DFT results

NaNbO3 (space group R3m), biaxial ε∥ = +1.5%, (0001) plane by DFT (PBE) => volume 13.0 Å³/atom; vs measured: unstrained NaNbO3 (Pbcm): volume 11.89 Å³/atom (diffraction)
Pt2SSe3, two-dimensional crystal, under an in-plane biaxial strain of +2.4% by DFT (PBE) (remark: doubtful) => electron affinity 4.72 eV
Mn (space group Im-3m) by DFT (PBE) (remark: not the ground state) => bulk modulus 250 GPa; vs measured: Mn (I-43m): bulk modulus 131 GPa (powder, X-ray diffraction in a diamond anvil cell to 42 GPa)
trigonal Mg3Sb2, at the lattice parameters of Mg3Bi2 by BLYP+D3(BJ) => bulk modulus 34 GPa; vs measured: unstrained Mg3Sb2 (trigonal CaAl2Si2-type, P-3m1): bulk modulus 38 GPa (300 K, equation of state fit to powder XRD)
V4FeSi (space group P4/mcc) by DFT (PBE) => volume 13.2 Å³/atom
Co2NiCu (space group Pmm2), -3.6% biaxial strain in (001), no Poisson relaxation by DFT (r2SCAN) => density of states within about 0.2 eV of the Fermi level 0.800 states/eV per atom, mean Fermi velocity 3.311 10⁵ m/s, spin polarisation near the Fermi level -66.55 %, largest spin moment on one atom 1.850 μB, energy relative to the unstrained cell 45.72 meV/atom, mean in-plane stress, positive in tension -20.42 GPa
InMnNb2O8 (space group C2/c) by PBE+U => volume 12.0 Å³/atom
Ga2TeSe (space group P-3m1), biaxial ε∥ = +1.2%, (0001) plane by PBE+D3(BJ) (remark: doubtful: the gap is so narrow that the bands may be crossed or inverted) => calculated band gap 0.06 eV; vs measured: GaTe0.5Se0.5 (alloy, monoclinic, C2/m): band gap 1.8 eV (nanostructure, photoluminescence)
Ga6AlP2As5 (space group R3m), +1% strain applied along the [0001] axis by DFT (r2SCAN) => volume 22.2 Å³/atom
NaSbSe2 (space group R-3m) by WC => calculated smallest direct gap 0.952 eV; vs measured: NaSbSe2 (Fm-3m): band gap 1.3 eV (298 K, approximate)
GeBiInSe4 (space group I-4m2) by DFT (PBEsol) => density of states within about 0.2 eV of the Fermi level 0.212 states/eV per atom
CoNiGeSi (space group P2_1/m), biaxial ε∥ = -3%, (001) plane by DFT (LDA) => calculated band gap 0.00 eV
SnSiO4 (space group F-43m) by DFT (PBEsol) (remark: without LO-TO splitting) => highest zone-center phonon frequency 1080 cm-1
In2Al3P2As3 (space group R3m), under an applied pressure of 2 GPa by DFT (r2SCAN) (remark: without LO-TO splitting) => highest zone-center phonon frequency 446 cm-1
Na2Sb2TeSe3 (space group Pm) by PBE+D3(BJ) => volume 26.8 Å³/atom
Pb2SbVO6 (space group Amm2) by hybrid DFT (HSE06) => calculated band gap 0.00 eV
Pb2Sn2O5Te (space group I422), under an applied pressure of 2 GPa by r2SCAN+rVV10 => density of states within about 0.2 eV of the Fermi level 0.148 states/eV per atom
InAlPBi (space group P3m1), at the lattice parameters of InAlPSb by DFT (PBE) => mean distance to the nearest neighbour 2.573 Å, mean distance from the Bi site to its 4 nearest neighbours 2.787 Å
LuF3 (space group P-3m1) by DFT (PBE) (remark: doubtful) => volume 13.8 Å³/atom
BiSbSeTe2, sheet by RPBE+D3 (remark: doubtful) => electron affinity 4.38 eV
In3Ga2Sb5 (space group Cm), -2.4% uniaxial strain along [100] by DFT (r2SCAN) => volume 32.2 Å³/atom
In2Ga2AlN5 (space group R-3m) by DFT (PBEsol) => volume 10.4 Å³/atom
Cs3ErBr6 (space group Fm-3m) by DFT (r2SCAN) => largest spin moment on one atom 2.824 μB
rock-salt MgS (space group Fm-3m) by GLLB-SC => hole mass (harmonic mean over directions) 0.577 m_e
CaPb2Sb2 (space group P-3m1) by LAK (remark: doubtful: it includes the strain energy of another functional's geometry) => formation energy -0.26 eV/atom
AuBS2 (space group P3m1) by SevenNet-0 (machine-learned potential) => volume 16.0 Å³/atom
As4SeS (space group P-3m1) by r2SCAN+rVV10 => calculated band gap 0.00 eV
simple cubic Ge (space group Pm-3m) by DFT (PBEsol) => volume 19.0 Å³/atom; vs measured: Ge (Fd-3m): volume 22.64 Å³/atom (298 K, diffraction)
Cs4GaVP4 (space group I222) by DFT (PBE) => formation energy -0.60 eV/atom
LuIn3 (space group Pm-3m) by PW91 (remark: doubtful) => density of states within about 0.2 eV of the Fermi level 0.413 states/eV per atom
Al2SnO5 (space group P-1), +1.6% biaxial strain in the (001) plane by DFT (PBE) => energy relative to the unstrained cell 3.518 meV/atom, mean in-plane stress, positive in tension 3.257 GPa
hexagonal CdS by RPBE+D3 (remark: without LO-TO splitting) => highest zone-center phonon frequency 284 cm-1; vs measured: CdS (F-43m): highest zone-centre phonon 246 cm⁻¹ (film, 4.1 nm, 100 K, in situ resonant Raman)